Calculated properties

At the DFT (PBEsol) level, Bi2 Fe1 Mn1 O6 [R3, no. 146] shows a volume of 11.7 Å³ per atom.

According to PBE+D3(BJ), a neutral In-on-As antisite (next to 1 Al and 3 In) in In2Ga2AlAs5 [R3m] (40-atom cell) has a calculated gap between filled and empty levels of 0.000 eV.

At the HSE03 level, Al2 Ga1 N3 [P3m1, no. 156] shows a calculated widest gap near the Fermi level of 4.410 eV and a calculated gap between filled and empty levels of 4.410 eV. In the lab, Al2 Ga1 N3 (alloy, P63mc) shows a band gap of 4.87 eV (film, optical transmittance and reflectance).

At the DFT (r2SCAN) level, ordered In0.25Ga0.75N [P-43m, no. 215] shows a calculated band gap of 1.37 eV. Experiment gives In0.25Ga0.75N (alloy, P63mc) a band gap of 2.55 eV (film, 105 nm, 295 K, optical transmission).

At the DFT (PBE) level, a (10-10)-oriented surface of C2 Ta1 Zr1 [R-3m, no. 166] (3.7 Å thick) (remark: doubtful: it includes the strain energy of another functional's geometry) shows a surface energy of 2.83 J/m².

At the vdW-DF-cx level, Sc substituting for Ti (site 1 of 2) in Ti3VO8 [Cmmm] (1 in 6) (remark: doubtful: it includes the strain energy of another functional's geometry) shows a substitution energy of -0.56 eV.

According to DFT (PBE), a (0001)-oriented surface of Ag2 Au1 [P-3m1, no. 164] (21.7 Å thick) has a density of states within about 0.2 eV of the Fermi level of 0.298 states/eV per atom.

At the PBE+D3 level, a (10-11)-oriented surface of Se2 Sn1 [P6_222, no. 180] (10.1 Å thick) (remark: doubtful: the cells may differ in a second way, such as a distortion that only some of them made, so their differences needn't come from the stated change) shows an electron affinity of 5.38 eV. As measured, Se2 Sn1 (P-3m1) has an electron affinity of 5.18 eV (n-type).

According to DFT (PBEsol), Mg-site Ag (Ag_Mg) in Mg1 O3 Zn2 [P-3m1, no. 164] (+3% (0001) biaxial strain ({111} of the parent cubic lattice), 1 out of 4 replaced) has a substitution energy of 6.03 eV.

At the RPBE level, a (11-20)-oriented surface of In2 N1 Sb1 [R3m, no. 160] (3.9 Å thick) shows an electron affinity of 3.51 eV.

At the r2SCAN+rVV10 level, MgSn4GeO6 [Pmm2] shows a formation energy of -1.54 eV per atom.

At the PET-MAD-S 1.6 (machine-learned potential) level, a (100)-oriented surface of Au3 K2 [Immm, no. 71] (9.7 Å thick) shows a surface energy of 0.40 J/m².